DFT results

Bi2ZnBa2 (Cmc21, No. 36) by DFT-PBEsol → V/N 36.9 Å³ per atom [experimental value: Bi2ZnBa2 (Ibam): volume = 36.96 Å³/atom (200 K, diffraction)]
WC-type MoN (P-6m2, No. 187), scandium at the molybdenum position (Sc_Mo), 12.5% Sc substitution by DFT-PBEsol → average DOS within approximately ±0.4 eV of the Fermi level 0.435 states/eV per atom
Nb2TaSi6 (C222, No. 21) by r²SCAN+SOC → V/N 14.5 Å³ per atom
Rh2MoZr3 (P4/mmm, No. 123), neutral antisite molybdenum on the zirconium sublattice (Mo_Zr) (8-fold site), 24-atom cell, μ_i = μ_i(pure element) by SCAN (remark: doubtful: it includes the strain energy of another functional's geometry) → energy of formation 3.17 eV
Pd2PtCo3 (P3m1, No. 156), zinc at the palladium position (Zn_Pd) (site 1 of 2), 25% Zn substitution by r²SCAN+rVV10 → average DOS within approximately ±0.4 eV of the Fermi level 0.858 states/eV per atom, near-E_F spin polarization -61.95 %, net spin magnetic moment per cell 12.78 Bohr magnetons, largest local spin magnetic moment μ_spin 2.143 Bohr magnetons
ZrKTe2 (R3m, No. 160) by DFT-r2SCAN → V/N 31.6 Å³ per atom
(100) NiRb2Br5 surface (I4mm, No. 107), thickness t = 7.4 Å by HISS → E_vac − E_VBM 7.42 eV
(110) PdRuP surface (F-43m, No. 216), thickness t = 5.9 Å by SCAN+rVV10 → average DOS within approximately ±0.2 eV of the Fermi level 0.675 states/eV per atom